Ti₃SnO₈ [P2], N_O center (site 2 of 4), 1 out of 32 by HSE => calculated widest gap near the Fermi level 2.598 eV, calculated gap between filled and empty levels 2.598 eV, net spin moment of the cell 1 μB, largest spin moment on one atom 0.682 μB
BaP₂O₄H₄ [Ccce], V_Ba× center, 44-atom supercell by r2SCAN+rVV10 => calculated widest gap near the Fermi level 5.240 eV, calculated gap between filled and empty levels 0.000 eV
Sr₂HgP₂ [Cmc2₁] by HSE => calculated widest gap near the Fermi level 1.041 eV, calculated gap between filled and empty levels 1.041 eV
In₂Ga₂SnO₈ [C2/m], V_O× center (next to 3 Ga and 1 In), 39-atom supercell by SCAN0 => calculated widest gap near the Fermi level 2.723 eV, calculated gap between filled and empty levels 2.723 eV
ordered Si₀.₅Ge₀.₅ [P6̄m2] by revPBE0 => calculated widest gap near the Fermi level 1.615 eV, calculated gap between filled and empty levels 1.615 eV; vs experiment: Si0.5Ge0.5 (alloy, amorphous): optical gap = 1.45 eV (film, hydrogenated a-Si,Ge:H, about 50 at.% Ge, glow discharge, Tauc plot)
B₂CS [I4̄2d], In_B center, 1 out of 32 by PBE0 => calculated widest gap near the Fermi level 2.713 eV, calculated gap between filled and empty levels 2.713 eV
Al₃AsSb₂ [Pm], Si_Al center (site 4 of 6), 1 out of 12 by HSE => calculated widest gap near the Fermi level 0.486 eV, calculated gap between filled and empty levels 0.000 eV
GaAl2P3 [P63mc], As substituting for P (next to 4 Al), 1 in 18 by optPBE-vdW => calculated widest gap near the Fermi level 1.554 eV, calculated gap between filled and empty levels 1.554 eV
Cs₂NaTlF₆ [Fm3̄m], Au_Tl center, 1 out of 4 by HSE (remark: doubtful) => calculated widest gap near the Fermi level 3.079 eV
In₇GaSe₄S₄ [P1], V_In× center (site 2 of 7), 32-atom supercell by r2SCAN+D3(BJ) (remark: doubtful: the moment doesn't fit the electron count, so bands are partly filled on this k-mesh) => calculated widest gap near the Fermi level 0.758 eV, calculated gap between filled and empty levels 0.000 eV
ordered Ga₀.₅Al₀.₅Cl₂ [P2₁/c] by rVV10 => calculated widest gap near the Fermi level 4.259 eV, calculated gap between filled and empty levels 4.259 eV
post-perovskite MgGeO3 [Cmcm], Ni substituting for Mg, 1 in 6 by HSE => calculated widest gap near the Fermi level 4.333 eV, calculated gap between filled and empty levels 4.333 eV, net spin moment of the cell 2 μB, largest spin moment on one atom 1.705 μB; vs experiment: undoped MgGeO3 (Pbca): optical gap = 5.68 eV (polycrystal, 295 K, diffuse reflectance)
Li₂NbO₃ [C2/m], Mg_Li center (site 3 of 3), 1 out of 12 by HSE => calculated widest gap near the Fermi level 2.301 eV, calculated gap between filled and empty levels 0.887 eV, net spin moment of the cell 1 μB, largest spin moment on one atom 0.420 μB
CsRb₂Ag₃Bi₂ [R3̄m] by GGA-PBEsol => calculated widest gap near the Fermi level 0.982 eV, calculated gap between filled and empty levels 0.982 eV
CsCdCl₂Br [P4/mmm] by DD-RSH-CAM => calculated widest gap near the Fermi level 4.193 eV, calculated gap between filled and empty levels 4.193 eV
chalcopyrite cadmium silicon arsenide, Mn_Si center, doped with 10% manganese by HSE => calculated widest gap near the Fermi level 1.041 eV, calculated gap between filled and empty levels 0.000 eV, net spin moment of the cell 3 μB, largest spin moment on one atom 4.066 μB; vs experiment: undoped CdSiAs2 (chalcopyrite, I-42d): band gap = 1.55 eV
M-gadolinium tantalate, P_O center (3-fold site), 1 out of 16 by PBE0 (remark: doubtful) => calculated widest gap near the Fermi level 2.192 eV
ordered Hg₀.₆Zn₀.₄Te [Cm], Cu_Zn center, 1 out of 6 by HSE => calculated widest gap near the Fermi level 0.620 eV, calculated gap between filled and empty levels 0.000 eV
MgGa₂Te₄ [R3̄m] by HSE06+D3(BJ) => calculated widest gap near the Fermi level 0.850 eV, calculated gap between filled and empty levels 0.850 eV
InGa4Al2As7 [R3m], Sn substituting for Al (site 2 of 2), 1 in 8 by r2SCAN+D3(BJ) (remark: doubtful) => calculated widest gap near the Fermi level 0.322 eV
Ac₂MnO₂Se₂ [P1̄], V_O× center, 28-atom supercell by DSH => calculated widest gap near the Fermi level 1.649 eV, calculated gap between filled and empty levels 1.330 eV, net spin moment of the cell 0.000 μB, largest spin moment on one atom 4.458 μB
kyanite (Al₂SiO₅), Ru_Al center (site 1 of 4), 1 out of 8 by GGA-PBEsol (remark: doubtful) => calculated widest gap near the Fermi level 1.786 eV; vs experiment: undoped Al2SiO5 (kyanite, P-1): band gap = 9.4 eV (300 K, normal-incidence specular reflectance)
wolframite-type gallium tantalate by HISS => calculated widest gap near the Fermi level 6.137 eV, calculated gap between filled and empty levels 6.137 eV; vs experiment: band gap = 4.61 eV (powder, diffuse reflectance)
Cu₂MnGeS₄ [Pmn2₁], Cu_Ge× center, 32-atom supercell by HISS => calculated widest gap near the Fermi level 1.409 eV, calculated gap between filled and empty levels 0.257 eV, net spin moment of the cell 17 μB, largest spin moment on one atom 4.400 μB; vs experiment: undoped Cu2MnGeS4 (Pmn21): band gap = 2.21 eV
Al₄P₂AsSb [Amm2] by HSE => calculated widest gap near the Fermi level 1.083 eV, calculated gap between filled and empty levels 1.083 eV
Sn₃S₂Se₄ [P3̄m1] by HSE => calculated widest gap near the Fermi level 1.248 eV, calculated gap between filled and empty levels 1.248 eV
cesium tin fluoride [Pnma], V_F× center (site 1 of 3), 40-atom supercell by r²SCAN => calculated widest gap near the Fermi level 2.446 eV, calculated gap between filled and empty levels 0.416 eV
β-molybdenum disilicide [P6₂22], Sn_Si center, doped with 2.78% tin by HISS => calculated widest gap near the Fermi level 0.637 eV, calculated gap between filled and empty levels 0.637 eV
zinc peroxide [Pa3̄] by DD-r2SCANH => calculated widest gap near the Fermi level 5.785 eV, calculated gap between filled and empty levels 5.785 eV; vs experiment: ZnO2 (Pa-3): band gap = 4.6 eV (nanostructure, optical absorption)
Sr₂MgTeO₆ [C2/m] by HISS => calculated widest gap near the Fermi level 6.109 eV, calculated gap between filled and empty levels 6.109 eV
CuAl2AsSe2 [I-4m2] by GW (G0W0 from r2SCAN) => calculated widest gap near the Fermi level 1.353 eV, calculated gap between filled and empty levels 1.353 eV
MgZn₆O₇ [Cm], V_O× center (site 7 of 7), 28-atom supercell by evGW0@PBEsol => calculated widest gap near the Fermi level 2.853 eV, calculated gap between filled and empty levels 2.853 eV